DFT results

| Formula | Space group | System | experiment | Functional | Cell volume per atom [Å3/atom] |
|---|---|---|---|---|---|
| ordered InCl0.75Br0.25 | P4/mmm | under an applied pressure of 3 GPa | - | optB88-vdW | 26 |
| hexagonal diamond Si | P63/mmc | - | Si (Fd-3m): volume = 20.02 Å³/atom (300 K, diffraction) | DFT-PBEsol | 20 |